DFT results

According to PBE, Na2O in No. 225 has a computed VBM–CBM gap of 1.88 eV. According to PBE, the (100) surface of ScNi2Si2 in No. 139 (7.6 Å slab) has a γ_surf of 1.88 J/m^2. According to PET-OMat-S (machine-learned potential), a lead-on-niobium substitution (3-fold site) in Ta2NbN3 in No. 143 (1-in-6 replacement) has an energy of substitution of 4.98 eV. According to r²SCAN, the (110) surface of SrCd in No. 221 (8.4 Å slab) has a γ_surf of 0.59 J/m^2. At the PBE level, the (11-20) surface of δ1-MoN (8.6 Å slab) shows a work function Φ of 4.35 eV. Measurements on MoN (phase not stated) find a work function of 5.33 eV (capacitor top electrode material). At the PBE+D3(BJ) level, a neutral F vacancy (1-fold site) in BiF5 in I4/m (24-atom cell) shows a mean radial shift ⟨Δr⟩ of the defect's first neighbours (negative if inward) of 0.409 Å and a maximum host-atom displacement Δr_max of 0.441 Å. At the PBEsol level, an antimony-on-tin substitution in SnGe4Si in No. 156 (1-in-4 replacement) shows an electronic density of states near the Fermi level (within about 0.4 eV) of 0.157 states/eV per atom. At the PBEsol level, a neutral titanium monovacancy (site 1 of 3) in TiSiC2 in No. 156 (calculated in a cell of 36 atoms) (remark: doubtful: the moment doesn't fit the electron count, so bands are partly filled on this k-mesh) shows a computed width of the largest electronic gap close to EF of 0.344 eV and a computed E_gap (HOMO-LUMO) of 0.000 eV. According to MS2, a tellurium-on-selenium substitution (site 4 of 5) in Cd6SSe5 in No. 8 (1-in-15 replacement) (remark: doubtful: it includes the strain energy of another functional's geometry) has an energy of substitution of 0.46 eV. At the HSE06@PBE level, KCaCO3F in P-6m2 shows a computed VBM–CBM gap of 6.09 eV. At the revPBE level, the (111) surface of L12 Fe3Ni (6.1 Å slab) shows a computed VBM–CBM gap of 0.00 eV. According to PBEsol, the (100) surface of Pt2GeSi in No. 31 (3.6 Å slab) has a γ_surf of 1.13 J/m^2. At the PBEsol level, the (100) surface of LuRu2Si2 in No. 139 (8.3 Å slab) shows a work function Φ of 4.55 eV. According to PBEsol, the (001) surface of lacunar spinel GaNb4Se8 (10.4 Å slab) has a γ_surf of 0.41 J/m^2. According to LDA, the (010) surface of TiCoNi2Al2 in No. 38 (6.2 Å slab) has a work function Φ of 4.58 eV. At the PBEsol level, the (0001) surface of hcp Pb (14.6 Å slab) shows a nearest-neighbor distance averaged over all atoms of 3.411 Å, a height difference between the highest and lowest nuclei in the film of 11.41 Å and a min. internuclear distance of 3.404 Å. At the PBEsol level, the (110) surface of bcc K (14.8 Å slab) shows an electronic density of states near the Fermi level (within about 0.2 eV) of 0.801 states/eV per atom. At the PBEsol level, a 2D sheet of Bi2InSbTe6 (remark: doubtful) shows a CBM depth below vacuum of 4.95 eV. According to PBE, Hf2ZrGeSi2N8 in No. 5 has an electron band mass of 0.65 mₑ. According to PBEsol, the (100) surface of HfZrN2 in No. 59 (4.7 Å slab) has a nearest-neighbor distance averaged over all atoms of 2.099 Å, a height difference between the highest and lowest nuclei in the film of 3.036 Å and a min. internuclear distance of 2.041 Å. According to LDA, the (001) surface of GeTe in Pnma (6.4 Å film) has a CBM depth below vacuum of 4.23 eV. Experiment gives GeTe (R3m) an electron affinity of 4.2 eV (2e+20 carriers per cm³, from Al-Al2O3-GeTe junction, tunnelling). According to PET-OMat-S (machine-learned potential), FeCoNi in No. 156 has a GH of 57.13 GPa, an E_Hill of 154.0 GPa, an elastic tensor component C11 of 289.4 GPa, an elastic tensor component C12 of 139.8 GPa, an elastic tensor component C13 of 85.13 GPa and an elastic tensor component C33 of 318.1 GPa. Measurements on FeCoNi (Fm-3m) find a shear modulus of 60 GPa (polycrystal) and a Young's modulus of 162 GPa (polycrystal). At the Stillinger-Weber (force field) level, CdZnS2 in No. 160 shows a mean atomic volume of 22.2 A^3/atom. At the PBEsol level, the (010) surface of TaNbB2 in Amm2 (6.5 Å film) shows an electronic density of states near the Fermi level (within about 0.2 eV) of 0.660 states/eV per atom. According to r²SCAN, a nitrogen-on-sulfur substitution (next to 3 Ti) in TiSnS4 in No. 164 (-0.8% biaxial strain in the (0001) plane, 1/16 doping) has a M_tot per cell of 0.999 μ_B and a highest spin moment of any atom of 0.293 μ_B. According to PBE+D3(BJ), Mo2S3Se in No. 156 has a computed width of the largest electronic gap close to EF of 0.704 eV and a computed E_gap (HOMO-LUMO) of 0.704 eV. Experimentally, Mo2S3Se (alloy, P63/mmc) has an optical gap of 1.79 eV (1 layer, photoluminescence). At the PBE+D3(BJ) level, the (010) surface of AlGaAs2 in No. 8 (7.9 Å slab) shows a CBM depth below vacuum of 3.61 eV. At the rSCAN level, a sheet of Bi2Sb4Te5Se4 (remark: doubtful) shows an IP of 5.50 eV. According to PET-OMAD-S (machine-learned potential), NaAuPb in No. 69 has a mean atomic volume of 24.2 A^3/atom. At the HSE06@PBE level, the (010) surface of orthorhombic AgInS2 (8.2 Å slab) shows a CBM depth below vacuum of 4.35 eV. At the HSE06 level, a 2D sheet of ScHO2 in No. 36 (3 ML) shows an IP of 6.35 eV. At the r²SCAN level, a neutral oxygen monovacancy (4-fold site) in SnSiO4 in No. 65 (24-atom cell, μi = μi(pure element)) (remark: doubtful: a label or description may not fit the structure that was computed) shows an energy of formation of 4.02 eV.